Computed values

| crystal | space group | case | expt. | functional | remark | result |
|---|---|---|---|---|---|---|
| vanadium chromium oxide VCr$_{2}$O$_{6}$ | #113 | - | - | PBEsol | - | magnetic moment per atom 0.6 μB/atom |
| silver sulfide Ag$_{4}$S$_{3}$ | #166 | - | - | PET-OMat-S (machine-learned potential) | - | C11 77.64 GPa; C12 74.69 GPa; C13 65.65 GPa; C33 80.14 GPa; C44 9.01 GPa |
| niobium oxide NbO$_{2}$ | - | 2D sheet, -1.6% uniaxial strain along a shortest lattice vector | - | r2SCAN | doubtful: the cells may differ in a second way, such as a distortion that only some of them made, so their differences needn't come from the stated change | average DOS within approximately ±0.2 eV of the Fermi level 0.461 states/eV per atom; elastic strain energy -5.947 meV atom⁻¹; σ$_{2D}$ (uniaxial, tensile positive) -1.220 N/m |
| Ru-Ir compound Ru$_{2}$Ir | #15 | - | - | optB88-vdW | - | ΔH$_{f}$ 0.0 eV atom⁻¹ |
| Ca-Zr-Rh-In compound CaZrRh$_{2}$In$_{10}$ | #47 | -3.6% uniaxial strain along [001], other dimensions held | - | WC | - | calculated electronic band gap 0.0 eV |
| InP | - | sheet | - | PBEsol | doubtful | D(E$_{F}$) 0.168 states/eV per atom |
| Ca-In compound CaIn$_{2}$ | #194 | +0.5% biaxial strain in the (10-10) plane | - | PBE | - | calculated electronic band gap 0.0 eV |
| ZrSi$_{3}$O$_{8}$ | #10 | - | - | vdW-DF-cx | doubtful: it includes the strain energy of another functional's geometry | ΔH$_{f}$ -2.9 eV atom⁻¹ |
| Ag-Cu-Ni-Sn compound AgCu$_{4}$NiSn$_{2}$ | #38 | +1% biaxial strain in the (100) plane, other dimensions held | - | PBEsol | - | average nearest-neighbor distance ⟨d$_{NN}$⟩ 2.640 Å; minimum first-shell coordination distance d$_{min}$ of Ni 2.660 Å; longest Ni bond length in the first coordination shell 2.909 Å |
| CsCl-type RuSc | - | at 8 GPa | RuSc (Pm-3m) at ambient pressure: volume = 16.43 Å³/atom (diffraction) | PBE | - | atomic volume 16 Å³ per atom |
| 2H-GaAs | - | -1.5% uniaxial strain along [11-20] | unstrained GaAs (F-43m): volume = 22.59 Å³/atom (diffraction) | GFN1-xTB (tight binding) | - | atomic volume 24 Å³ per atom |
| Au-Ag-In compound AuAg$_{9}$In$_{2}$ | #65 | +3.38% shear strain between [001] and [010] | - | LAK | - | average DOS within approximately ±0.4 eV of the Fermi level 0.296 states/eV per atom; elastic strain energy 1.980 meV atom⁻¹; shear stress 0.935 GPa |